DFT results

compound & symmetry & system & functional & result & observed \\
\hline
orthorhombic Cr3Fe3Sn2 & Amm2, #38 & - & SevenNet-l3i5 (machine-learned potential) & G_Hill 43.90 GPa; VRH Young's modulus 121.2 GPa & - \\
monoclinic GaAlSb2 & Cm, #8 & - & PBE+D3(BJ) & density of states within about 0.2 eV of the Fermi energy 0.391 states/eV per atom; mean carrier speed at the Fermi energy 9.172 10⁵ m/s & - \\
monoclinic SnSiO4 & C2, #5 & - & MACE-MPA-0 (machine-learned potential) & volume 18.8 A^3/atom & - \\
cubic lithium chloride (LiCl) & Pm-3m, #221 & - & SCAN & volume 17.4 A^3/atom & LiCl (Fm-3m): volume = 17.00 Å³/atom (diffraction) \\
monoclinic SnCu3O4 & P2/m, #10 & pressurized to 1.5 GPa & WC & theoretical band gap 0.00 eV & - \\
La2LuAl3O9 & Cmmm & at 6 GPa & DFT-r2SCAN & theoretical band gap 3.88 eV & - \\
TaW3O8 & Pmmm & -2.25% biaxial strain in the (100) plane, other dimensions held & DFT-PBEsol & density of states within about 0.4 eV of the Fermi energy 0.374 states/eV per atom; total energy per atom referenced to zero strain 29.06 meV per atom; average in-plane normal stress (+ tensile, − compressive) -19.23 GPa & - \\
hexagonal BaTiN2 & P-6m2, #187 & - & DFT-PBE & volume 18.6 A^3/atom & - \\